DFT results

- C3H6Cl6Si3 in P-1, at 1 GPa: HSE06+D3(BJ) (remark: doubtful: the cell isn't fully relaxed) volume 15.3 Å³/atom; vs experimental value: C3H6Cl6Si3 (P-1) at ambient pressure: volume = 17.37 Å³/atom (293 K, diffraction)
- Co10 Cu1 Ni1 in Cm, No. 8: DFT-PBEsol volume 10.4 Å³/atom
- Co1 Fe3 in Immm, No. 71: MACE-MPA-0 (machine-learned potential) volume 11.8 Å³/atom
- Cr4 Mo3 in C2/m, No. 12: MS2 volume 13.2 Å³/atom
- Nb2 Ni1 in Cmmm, No. 65, Amm2 ordered phase: SevenNet-l3i5 (machine-learned potential) (remark: doubtful: it relaxed to a cell whose proportions differ from the given one's by over 8%) volume 16.2 Å³/atom
- Bi1 Pd6 Ta1 in P4/mmm, No. 123: DFT-PBEsol volume 16.0 Å³/atom
- Sr2Pb4O4BrCl3 in P1: r²SCAN+rVV10 volume 24.3 Å³/atom
- gamma-bismuth stannate, +2% [110] uniaxial strain: DFT-PBEsol volume 13.8 Å³/atom
- B1 C3 Ir2 in Fmm2, No. 42: DFT-PBEsol volume 8.8 Å³/atom
- C34H30N4S2 in P-1, at 2 GPa: rVV10 volume 8.5 Å³/atom; vs experimental value: C34H30N4S2 (P-1) at ambient pressure: volume = 10.35 Å³/atom (293 K, diffraction)
- Mg2 O3 Zn1 in I4/mmm, No. 139: rigid-ion Morse (force field) volume 9.4 Å³/atom
- triclinic copper tungstate in P-1, No. 2: DFT-PBEsol volume 11.0 Å³/atom; vs experimental value: volume = 11.02 Å³/atom (diffraction)
- Pt2In3 in P-3m1, -1.5% uniaxial strain along [0001]: vdW-DF-cx volume 20.3 Å³/atom
- Co2 Ir1 in I4/mcm, No. 140: DFT-PBEsol volume 13.0 Å³/atom
- Cr1 O8 Rb3 in I-42m, No. 121: SevenNet-0+D3(BJ) (machine-learned potential) volume 15.9 Å³/atom
- Ge3Sn8C in P3m1: GFN1-xTB (tight binding) (remark: doubtful: it relaxed to a cell whose proportions differ from the given one's by over 8%) volume 27.2 Å³/atom